* vanadium disulfide in Pa-3, No. 205, spins tetrahedral: DFT-PBEsol mean distance to the nearest neighbour 2.258 Å
* Fe₂Al₃ in I4/mmm, No. 139: MACE-MPA-0 (machine-learned potential) bulk modulus 149 GPa
* FeMn6Pd in Pmm2: MACE-MPA-0 (machine-learned potential) volume 11.9 Å³/atom
* Be4CdTe5 in P3m1: DFT-PBEsol mean electron effective mass 0.58 m_e
* Ti2WMoCo8 in P3m1, at 6 GPa: EAM (force field) volume 12.6 Å³/atom
* C₁₂H₆N₂O₂S₂ in P2₁/c, No. 14, at 4 GPa: r2SCAN+D3(BJ) longest distance from H to its first shell of neighbours 1.078 Å, change in volume -14.65 %
* silica in P1, No. 1: GLLB-SC mean electron effective mass 0.64 m_e; vs measured: SiO2 (amorphous): electron mass 0.5 m_e (film, tunnelling effective mass, thermally grown thin oxide, Fowler-Nordheim tunnelling)
* AgCoCl₃ in Cmc2₁, No. 36: rev-vdW-DF2 computed band gap 0.33 eV
* Mg₇Zn in P-6m2, No. 187, +1% uniaxial strain along [1-100]: DFT-PBEsol computed band gap 0.00 eV
* ScMn₂Al₅ in I4/mmm, No. 139: DFT-PBEsol density of states within about 0.4 eV of the Fermi level 0.444 states/eV per atom, largest spin moment on one atom 2.201 μB, magnetocrystalline anisotropy (positive for an easy axis) 0.092 meV/atom, magnetocrystalline anisotropy per volume (positive for an easy axis) 0.989 MJ/m³, orbital moment of the most magnetic element 0.022 μB
* C₂I₄O₂Pt₂ in C2/c, No. 15, -1.6% biaxial strain in the (010) plane: HSE06+D3(BJ) computed smallest direct gap 2.644 eV, hole mass (harmonic mean over directions) 1.768 m_e
* MgSc₂N in P6₃/mmc, No. 194: vdW-DF (remark: doubtful: it includes the strain energy of another functional's geometry) formation energy -1.08 eV/atom
* FeIr₂Al₄ in I4/mmm, No. 139: DFT-r2SCAN formation energy -0.65 eV/atom
* silver dithionate in P2₁/m, No. 11: DFT-PBEsol (remark: doubtful) lattice constant a 5.737 Å
* C₂₈H₂₄N₂O₄S₄ in P-1, No. 2: HSE06+D3(BJ) computed smallest direct gap 1.936 eV
* ZnCdHg4S2Se4 in Cm: DFT-HSE06 computed smallest direct gap 0.665 eV
* Zr₂S in P6₃/mmc, No. 194, at 10 GPa: DFT-HSE06 volume 18.8 Å³/atom
* Fe3As in Pm-3n: optB88-vdW net magnetic moment 1.73 μB/atom
* Ca₅Au₄Ga in P4/mmm, No. 123: SevenNet-0 (machine-learned potential) elastic constant C44 18.18 GPa, Poisson's ratio (Hill average) 0.341, longitudinal speed of sound in a polycrystal 3.096 km/s, transverse speed of sound in a polycrystal 1.521 km/s, elastic Debye temperature 175.1 K
* Cu₂Co₂In₃Sn in Pmm2, No. 25, on the lattice of Cu2Au2In3Sn: DFT-r2SCAN mean distance to the nearest neighbour 2.655 Å
* tungsten mononitride in Pnma, No. 62: DFT-r2SCAN volume 10.2 Å³/atom; vs measured: WN (P-6m2): volume 10.23 Å³/atom (diffraction)
* SrPbH₂O₂ClBr in P3m1, No. 156: DFT-r2SCAN mean electron effective mass 0.51 m_e
* MgVF6 in C2/m, +2% biaxial strain in the (100) plane: DFT-PBEsol net magnetic moment 0.12 μB/atom
* HfSiC₂ in R3m, No. 160, +2.25% uniaxial strain along [0001]: DFT-HSE06 computed band gap 1.25 eV
* r-boron nitride, +1.5% shear strain between [1-100] and [11-20]: HSE06+BSE binding energy of the lowest direct exciton 0.854 eV, energy of the lowest bright exciton 5.167 eV, refractive index at 589 nm with excitons 2.200; vs measured: unstrained BN (4-coordinated): refractive index 2.117 (at 589 nm); unstrained BN (hexagonal, P63/mmc): exciton binding energy 130 meV, or 0.13 eV
* In3B3N4As2 in Amm2: rev-vdW-DF2 formation energy 0.04 eV/atom
* Mg₂HgZnTe₄ in P3m1, No. 156: SevenNet-0 (machine-learned potential) elastic constant C44 10.41 GPa, Poisson's ratio (Hill average) 0.358, longitudinal speed of sound in a polycrystal 3.166 km/s, transverse speed of sound in a polycrystal 1.488 km/s, elastic Debye temperature 154.2 K
* NbSn₃Se₈ in P-3m1, No. 164: r2SCAN+rVV10 density of states within about 0.4 eV of the Fermi level 0.213 states/eV per atom
* Co₂PdFe₉ in P4/mmm, No. 123: DFT-PBEsol formation energy 0.03 eV/atom
* PdNb₂Se₆ in C2/m, No. 12, +1.5% biaxial strain in the (100) plane, other dimensions held: r2SCAN+D3(BJ) density of states within about 0.2 eV of the Fermi level 0.545 states/eV per atom, energy relative to the unstrained cell 3.297 meV/atom, mean in-plane stress, positive in tension 1.669 GPa
* Fr2TiH6 in P-3m1: DFT-r2SCAN volume 19.9 Å³/atom
* Fe2S3 in P-31c: DFT-r2SCAN (remark: doubtful) volume 14.7 Å³/atom